First-principles data

| Compound | Symmetry | System | lab value | Functional | Result |
|---|---|---|---|---|---|
| ThO2 | Fm-3m | - | band gap 5.75 eV | rVV10 | calculated min. direct gap 4.40 eV |
| sodium ferrite | No. 33 | - | a = 5.672, b = 7.136, c = 5.377 Å (diffraction, on the paper's own axes) | r2SCAN0 | lattice parameter along the a axis 5.665 Å; unit-cell parameter b 7.069 Å; unit cell dimension c 5.341 Å |
| titanium(III) oxychloride | No. 59 | - | - | HSE06+D3 | Ti spin moment 0.67 μ_B |
| pyrite-type SiP2 | Pa-3 | - | volume 15.28 Å³/atom (diffraction) | PBE0 | mean atomic volume 15.3 Å^3/atom |
| Tl3AsS4 | No. 62 | - | a = 8.894, b = 10.855, c = 9.079 Å (diffraction, on the paper's own axes) | PBEsol | lattice parameter along the a axis 8.820 Å; unit-cell parameter b 10.676 Å; unit cell dimension c 9.035 Å |
| pyrite iron disulfide | No. 205 | r2SCAN-optimized structure | - | r2SCAN0 | calculated band gap 3.26 eV |
| A15 Mo3Ga | - | - | a = 4.939 Å (30 K, diffraction) | revPBE+D3 | lattice parameter along the a axis 4.888 Å |
| BaSm2Ti4O12 | No. 6 | - | - | PBEsol | heat of formation -3.31 eV per atom |